Calculated properties

We ran HSE06 on Y4Te7 (C2/m) and found that its calculated least direct gap is 1.21 eV and its calculated band gap with spin-orbit coupling is 0.87 eV.
We ran r2SCAN on Cu2CdGeTe2S2 (C2, No. 5) and found that its density is 5.50 g/cm³, its energy above competing phases is 42 meV/atom and its cohesive energy is 3.24 eV/atom.
We ran r2SCAN on the (0001) CaLa4Si3O13 surface (P63, No. 173) (remark: may be polar) and found that its surface energy is 1.63 J/m2.
We ran r2SCAN on TaNi6In (P63/mmc, No. 194) and found that its bulk modulus is 210 GPa.
We ran r²SCAN+rVV10 on InAlO2 (Pna21) and found that its net moment is 0.00 μB/atom.
We ran r2SCAN on Ca2Cu2Ga (Immm) and found that its energy of formation is -0.30 eV/atom.
We ran DD-RSH-CAM with spin-orbit coupling on NaGe2N3 (Cmc21, No. 36) and found that its calculated excess of the least direct gap over the band gap by DD-RSH-CAM is 0.11 eV.
When ZrOsSi (Pnma, No. 62) is calculated with r2SCAN, the energy of formation is -0.91 eV/atom.
When Tm2Ni2Sn (P4/mbm, No. 127) is calculated with r2SCAN (remark: 4f levels left out), the calculated band gap is 0.00 eV.
When orthorhombic manganese(II) orthovanadate is calculated with Boltzmann equation in r²SCAN+U (remark: without scattering by spins), the ratio of the lattice thermal conductivity in r2SCAN+U at 300 K in the best direction to that in the worst is 1.23, the lattice thermal conductivity in r2SCAN+U at 300 K in the worst direction is 3.68 W/(m K) and the mean lattice thermal conductivity at 300 K by the Boltzmann equation in r2SCAN+U is 4.07 W/(m K).
When CsAg(SeO4)2 (C2/m, No. 12) is calculated with AMSET without the carriers' screening of phonons (r²SCAN's bands fitted to HSE06's, with spin-orbit coupling), the share of polar phonons in the pure crystal's scattering of electrons at 600 K is 96 %, the ratio of the best axis's peak power factor with electrons at 600 K by AMSET to the worst axis's at that doping is 1000, the peak power factor with electrons at 600 K by AMSET along the best axis is 10.6 μW/(cm K²), the conductivity with 10¹⁹ electrons per cm³ at 600 K by AMSET is 1 S/cm and the mobility with 10¹⁹ electrons per cm³ at 600 K by AMSET is 1 cm²/(V s).
When dolomite-type MnSn(BO3)2 is calculated with Boltzmann equation in r²SCAN+U, the share of the lattice thermal conductivity that is tunnelling between modes at 300 K by the Boltzmann equation in r2SCAN+U is 2.15 % and the mean width of the phonons, as a share of their frequency, at 300 K by the Boltzmann equation in r2SCAN+U is 1.18 %.
We ran r2SCAN on the (100) AsClF2 surface (Ama2, No. 40) and found that its surface energy is 0.07 J/m2.
We ran r²SCAN+rVV10 on CdGaSbTe (R3m, No. 160) and found that its net moment is 0.00 μB/atom.
In experiments on KBe2(BO3)F2 (R32), the optical gap is 8.43 eV (UV absorption edge). When potassium fluoroboratoberyllate (KBe2(BO3)F2) (R32, No. 155) is calculated with HSE06, the calculated band gap is 8.39 eV.
When MnCr(PO4)2 (P21/m) is calculated with r²SCAN+U, the volume is 11.0 Å³/atom.
We ran r²SCAN+rVV10 on Bi2In2Se5 (R3m) and found that its energy of formation is -0.53 eV/atom.
When CsEr2Cu3Se5 (Cmcm, No. 63) is calculated with r2SCAN, the density is 6.80 g/cm³ and the energy above competing phases is 6 meV/atom.
When CsTiO(AsO4) (Pna21, No. 33) is calculated with HSE06, the net moment is 0.00 μB/atom.
When Na3BS3 (C2/c) is calculated with BSE on r²SCAN, the linear dichroism of the S K edge is 0.22 Mb and the depth of the S K edge's first peak under the conduction band by the Bethe-Salpeter equation is 2.1 eV.
When Sr2GeSe2S2 (Ama2, No. 40) is calculated with PBEsol, with HSE06's band energies (remark: not converged), the hole mobility from full matrix elements, along the best axis is 13 cm²/(V s).
We ran r2SCAN on ordered Mg0.25Zn0.75S (P-43m, No. 215) and found that its density is 3.56 g/cm³, its energy above competing phases is 19 meV/atom and its cohesive energy is 3.38 eV/atom.
When Be2SnSiAs4 (I-4, No. 82) is calculated with AMSET without the carriers' screening of phonons (r²SCAN's bands fitted to HSE06's, with spin-orbit coupling), the mobility of electrons at 900 K by AMSET is 90 cm²/(V s), the peak power factor with electrons at 900 K by AMSET is 65.5 μW/(cm K²), the Seebeck coefficient with 10¹⁹ electrons per cm³ at 900 K by AMSET is -366 μV/K, the peak figure of merit with electrons at 900 K for an assumed lattice is 1.15, the mobility of electrons at 900 K by AMSET along the second-best axis is 115 cm²/(V s) and the rate at which polar phonons scatter electrons in the pure crystal at 900 K is 40.7 per ps.
We ran r²SCAN's bands fitted to HSE06's (with spin-orbit coupling) on Cd2Zn2Te3S (C2, No. 5) and found that its band gap of the bands used, in HSE06 with spin-orbit coupling is 1.62 eV.